{"formula": "Hf3VSe8", "case": "freestanding sheet, in-plane strain: -0.8%, biaxial", "xc": "DFT-PBEsol", "remark": "doubtful: the average over energy may be far from the value at the Fermi level itself, and can even change the other way", "electronic DOS in a window of about ±0.2 eV centered on the Fermi energy [states/eV per atom]": 0.448}
{"formula": "Ti4ZnSnN2", "sg": "P-6m2", "case": "(0001) plane strained biaxially by +1%", "xc": "optB86b-vdW", "electronic DOS in a window of about ±0.2 eV centered on the Fermi energy [states/eV per atom]": 0.609, "strain energy per atom [meV per atom]": 2.005, "⟨σ_∥⟩ (tension positive) [GPa]": 2.458}
{"formula": "Al6PAs5", "sg": "P3m1", "xc": "DFT-r2SCAN", "conduction-band effective mass [mₑ]": 0.32}
{"formula": "Ga2PSb", "sg": "P3m1", "xc": "DFT-PBEsol", "average volume per atom [Å³ per atom]": 24.2}
{"formula": "AlInGa6Sb8", "sg": "F-43m", "case": "under 2 GPa pressure", "xc": "DFT-PBE", "calculated bandgap [eV]": 0.00}
{"formula": "MgCdZn2O4", "sg": "P3m1", "case": "P3m1-ordered, unlike-pair fraction 40%", "xc": "MACE-MPA-0 (machine-learned potential)", "ΔE relative to the P3m1 ordered structure (20% unlike pairs) [meV per atom]": -3.667}
{"formula": "KFeSe2", "sg": "C2/c", "case": "(001) plane strained biaxially by +0.75%", "xc": "DFT-PBEsol", "average volume per atom [Å³ per atom]": 26.0}
{"formula": "GeBi2STe3", "case": "freestanding sheet, uniaxial strain ε_yy = +3%, y in-plane and ⊥ shortest lattice vector", "xc": "LAK", "remark": "doubtful: the k-points may have missed a band edge, or a crossing of bands", "ionization potential (IP) [eV]": 5.36}
{"formula": "2H-gallium antimonide", "xc": "RPBE", "average volume per atom [Å³ per atom]": 31.5}
{"formula": "cerium hexaboride", "sg": "Pm-3m", "xc": "DFT-PBEsol", "average volume per atom [Å³ per atom]": 9.8, "experiment": "volume 10.14 Å³/atom (298 K, diffraction)"}
{"formula": "Ga5AlN6", "sg": "R3", "case": "-1.6% biaxial strain in the (0001) plane", "xc": "DFT-r2SCAN", "ε_⊥ (normal to the (0001) plane) [%]": 0.773}
{"formula": "RePt2Ni", "sg": "P4/mmm", "xc": "PET-OMat-S (machine-learned potential)", "lowest optical-branch frequency at the BZ center (negative for an imaginary mode) [cm^-1]": 72.47}